DFT results

According to DFT-HSE06, orthorhombic AlAsGaSb (Pmm2, no. 25) has a theoretical band gap of 0.83 eV. At the MS-B86bl level, orthorhombic Al4IrNi2Ru (Pmm2, no. 25) shows a density of states within about 0.2 eV of the Fermi level of 0.429 states/eV per atom. At the PET-OMat-S (machine-learned potential) level, trigonal IrKS2 (P-3m1, no. 164) shows a lowest optical phonon at the zone centre (negative if imaginary) of 94.10 cm⁻¹, a mean lattice thermal conductivity at 300 K of 16.14 W/(m K), a lattice thermal conductivity across the c axis at 300 K of 22.62 W/(m K), a lattice thermal conductivity along the c axis at 300 K of 3.183 W/(m K) and a mean lattice thermal conductivity at 300 K with a single isotope of each element of 16.60 W/(m K). According to DFT-r2SCAN, Cr3Si-type Nb3Rh (+0.75% (001) biaxial strain) has a volume of 17.2 Å³ per atom. Measurements on unstrained Nb3Rh (Pm-3n) find a volume of 16.73 Å³/atom (diffraction). At the HISS level, triclinic Cl5CoFSn (P1, no. 1) (at a pressure of 1 GPa) shows a largest spin moment on one atom of 2.711 μB. According to DFT-PBEsol, LuTi2TaO8 (I-4m2) (remark: doubtful) has a hole mass (harmonic mean over directions) of 1.801 m_e. At the SevenNet-0 (machine-learned potential) level, monoclinic CdMg2S2Se2Zn (Cm, no. 8) shows an energy of formation of -1.00 eV per atom. At the DFT-r2SCAN level, tetragonal Cu2Sc3Zr (P4/mmm, no. 123) (+2.4% (001) biaxial strain) (remark: doubtful) shows an energy relative to the unstrained cell of 9.964 meV/atom. According to GW (G0W0@HSE06), rhombohedral As2HgNa2Rb2 (R-3m, no. 166) (lattice fixed to that of K2Na2HgAs2) has a theoretical smallest direct gap of 1.925 eV. At the DFT-PBEsol level, tetragonal BiLa2O2PPd2 (P4mm, no. 99) shows a lowest optical phonon at the zone centre (negative if imaginary) of 45.81 cm⁻¹. According to DFT-PBEsol, cubic InLaMgSr (F-43m, no. 216) (remark: without LO-TO splitting) has a top optical phonon of 176 cm⁻¹. At the r²SCAN+D3(BJ) level, orthorhombic gold difluoride (Cmce, no. 64) (uniaxial strain ∥ [001]: +1%) shows a lattice constant a of 5.922 Å, a lattice constant b of 5.869 Å, a lattice constant c of 5.253 Å, a density of 8.548 g/cm³, a mean distance to the nearest neighbour of 2.088 Å and a shortest distance from F to its first shell of neighbours of 2.088 Å. According to DFT-PBEsol, tetragonal LiMgRbSe2 (I-4m2, no. 119) has a static permittivity of 9.5. At the DFT-HSE06 level, Na4Br3Cl (Pm-3m) (remark: doubtful: it includes the strain energy of another functional's geometry) shows an energy of mixing from NaBr and NaCl in the Fm-3m structure of 8.249 meV/atom. At the PET-OMat-S (machine-learned potential) level, Ga7P4N3 (R3m) shows a lowest optical phonon at the zone centre (negative if imaginary) of 46.56 cm⁻¹. At the rev-vdW-DF2 level, tetragonal AsBrZn2 (I-42d, no. 122) shows a hole mass (harmonic mean over directions) of 0.726 m_e. According to DFT-r2SCAN, tetragonal BeCa2N2 (I4/mmm, no. 139) has a static permittivity of 14.0. At the DFT-r2SCAN level, CuGaSn (F-43m) shows an electron-phonon coupling constant λ of 0.534 and an electrons' mean free path at 300 K of 10.76 nm. At the DFT-HSE06 level, tetragonal FeNiPt2 (P4/mmm, no. 123) (+0.5% (001) biaxial strain) shows a density of states within about 0.2 eV of the Fermi level of 0.244 states/eV per atom, a spin polarisation near the Fermi level of -37.65 %, a largest spin moment on one atom of 3.757 μB, an energy relative to the unstrained cell of 0.684 meV/atom and a mean in-plane stress, positive in tension of 1.571 GPa. At the DFT-HSE06 level, CuO (F-43m) (-1.2% uniaxial strain along [110]) shows a lowest optical phonon at the zone centre (negative if imaginary) of 222.4 cm⁻¹. At the rVV10 level, rhombohedral GeSc2Se4 (R-3m, no. 166) shows a volume of 26.4 Å³ per atom. According to r²SCANh, Y2In2GaN5 (R-3m) (-0.75% biaxial strain in the (10-10) plane) has a theoretical band gap of 2.40 eV. At the DFT-PBEsol level, orthorhombic Ag4Cd (Immm, no. 71) (remark: without LO-TO splitting) shows a top optical phonon of 158 cm⁻¹. According to vdW-DF, tetragonal ClF5Pb2 (I4mm, no. 107) (remark: doubtful: it relaxed to a cell whose proportions differ from the given one's by over 8%) has a volume of 26.2 Å³ per atom.